compound; space group; system; functional; remark; result; measured
barium cadmium arsenide (Ba3Cd2As4); C2/m; (010) slab, 9.3 Å thick film; RPBE; doubtful: the gap is so narrow that the bands may be crossed or inverted; calculated band gap 0.12 eV; -
SnGeO4; P21212; (010) surface, 10.2 Å film; rigid-ion Morse (force field); -; surface energy per unit area 1.83 J/m²; -
MoW5; Cmmm; (010) surface, 13.5 Å film; DFT-PBE; -; "nearest-neighbor distance averaged over all atoms 2.707 angstrom; distance between the top and bottom atomic planes of the slab 11.12 angstrom; shortest interatomic distance d_min 2.672 angstrom"; -
nickel zinc selenide (NiZnSe2); R-3m; -1.6% biaxial strain in the (0001) plane ({111} of the parent cubic lattice); DFT (LDA); -; density of states within about 0.4 eV of the Fermi energy 0.603 states/eV per atom; -
Pt2SSe3; P3m1; Sb atom occupying a Se lattice site (Sb_Se) (site 1 of 6), 1 in every 18 substituted; DFT-r2SCAN; doubtful: the average over energy may be far from the value at the Fermi level itself, and can even change the other way; density of states within about 0.4 eV of the Fermi energy 0.190 states/eV per atom; -
SrH2; Fm-3m; -; DFT-PBE; -; cell volume per atom 16.9 A^3/atom; SrH2 (Pnma): volume 14.93 Å³/atom (293 K, diffraction)
In5Al2P6As; Imm2; Hg atom occupying an Al lattice site (Hg_Al) (next to 4 P), 1 in every 4 substituted; DFT-PBE; -; "lattice constant a 4.161 angstrom; unit cell dimension b 4.168 angstrom; unit-cell parameter c 41.16 angstrom; mean dopant-site bond length (CN = 4) 2.581 angstrom; volume change per atom 1.468 %"; -
tin nitride (Sn3N4); P31c; Bi atom occupying a Sn lattice site (Bi_Sn) (site 1 of 2), 1 in every 12 substituted; DFT-r2SCAN; -; calculated HOMO-LUMO energy gap ΔEHL 0.000 eV; -
PtCuAl4; I422; -; WC; doubtful; density of states within about 0.2 eV of the Fermi energy 0.395 states/eV per atom; -
Ta4InTe4Se4; F-43m; (001) slab, 11.0 Å thick film; DFT-r2SCAN; -; work function 4.74 eV; -
Ca2Au2Pb intermetallic; P4/mbm; (100) slab, 11.9 Å thick film; DFT-PBEsol; -; "nearest-neighbor distance averaged over all atoms 2.919 angstrom; distance between the top and bottom atomic planes of the slab 10.16 angstrom; shortest interatomic distance d_min 2.820 angstrom"; -
δ-GaSe; P63mc; sheet, 4 layers; rev-vdW-DF2; -; electron affinity χ 4.45 eV; GaSe (phase not stated): electron affinity 3.35 eV
Th2Cu intermetallic; -; film, in (101) orientation,, about 9 Å thick, with zinc in place of the outermost copper; DFT-PBEsol; -; work function 3.42 eV; -
GaAlAs2; Cm; neutral Al vacancy (site 1 of 3), 36-atom cell; PBEsol+D3(BJ); -; "total spin moment per cell 0.928 Bohr magnetons; largest on-site spin moment 0.292 Bohr magnetons"; -
β-Sn; I41/amd; (110) slab, 8.2 Å thick film; RPBE; -; work function 4.28 eV; Sn (β (white tin), I41/amd): work function 4.3 eV (photoelectric)
indium gallium zinc oxide (InGaZnO4); R3m; (11-20) slab, 6.6 Å thick film; DFT-PBEsol; doubtful: it includes the strain energy of another functional's geometry; surface energy per unit area 1.09 J/m²; -
1T-HfS2; P-3m1; -; SevenNet-0+D3(BJ) (machine-learned potential); -; cell volume per atom 21.4 A^3/atom; -
indium gallium selenide (InGaSe2); P-3m1; -; PBE+D3(BJ); without LO-TO splitting; ω_max(Γ) 264 cm-1; -
Pd4Si3Ge; Pm; -; DFT-PBE; doubtful: it includes the strain energy of another functional's geometry; E_mix (ref. PdSi and PdGe, both Pnma) 6.096 meV/atom; -
BiSc3Se2Te3S; -; neutral Sc vacancy defect (v_Sc) (next to 3 Se and 3 Te) in a sheet, 20 atoms per supercell; DFT-HSE06; doubtful: the cell, or its vacuum, may be too small for this result; "calculated widest DOS gap near the Fermi level EF 0.828 eV; total spin moment per cell 0.500 Bohr magnetons; largest on-site spin moment 0.093 Bohr magnetons"; -
Fe2CoRh intermetallic; Fm-3m; -; DFT-PBE; doubtful: it includes the strain energy of another functional's geometry; E_form 0.00 eV/atom; -
α-ZrSi; -; (100) slab, 13.9 Å thick film; DFT-r2SCAN; -; density of states within about 0.2 eV of the Fermi energy 0.481 states/eV per atom; -
BN; P-6m2; free-standing 2D crystal, 4 layers thick; GLLB-SC; -; effective mass of electrons 0.55 m0; -
potassium selenide (K2Se3); Cmc21; -; r²SCAN+D3(BJ); -; largest normal-mode wavenumber at the simulation cell's Brillouin-zone center 251.5 cm-1; -
Si3CGe2; P3m1; P atom occupying a Ge lattice site (P_Ge) (site 1 of 2), 1 in every 8 substituted; DFT-PBEsol; -; "lattice constant a 3.638 angstrom; unit-cell parameter c 8.960 angstrom; mean dopant-site bond length (CN = 4) 2.280 angstrom; volume change per atom -0.973 %"; -
tin lead selenide (SnPbSe2); P4/mmm; -; PBE0; doubtful: it includes the strain energy of another functional's geometry; E_mix (ref. PbSe and SnSe, both Fm-3m) 12.66 meV/atom; -
lanthanum yttrium oxide (LaYO3); P3m1; neutral Li in an interstitial position (Li_i), 30 atoms per supercell; DFT-PBEsol; -; largest on-site spin moment 0.128 Bohr magnetons; -
barium copper oxide (Ba2CuO3); Immm; (001) slab, 12.9 Å thick film; DFT-PBE; -; work function 1.31 eV; -
bcc Fe; Im-3m; (001) surface, 11.3 Å film; RPBE; -; magnetization M 2.60 Bohr magnetons per atom; -
IrCoCuAl3 intermetallic; P4mm; Cd atom occupying an Al lattice site (Cd_Al) (next to 4 Cu and 4 Ir), 1 in every 12 substituted; MACE-MPA-0 (machine-learned potential); -; energy of substitution 1.66 eV; -
beta-NaBH4; P42/nmc; -; DFT-PBEsol; doubtful; "lattice constant a 4.272 angstrom; unit-cell parameter c 5.813 angstrom"; a = 4.332, c = 5.869 Å (10 K, neutron powder diffraction)
Th3B2C3; P2/m; (110) slab, 5.2 Å thick film; DFT-r2SCAN; -; work function 2.20 eV; -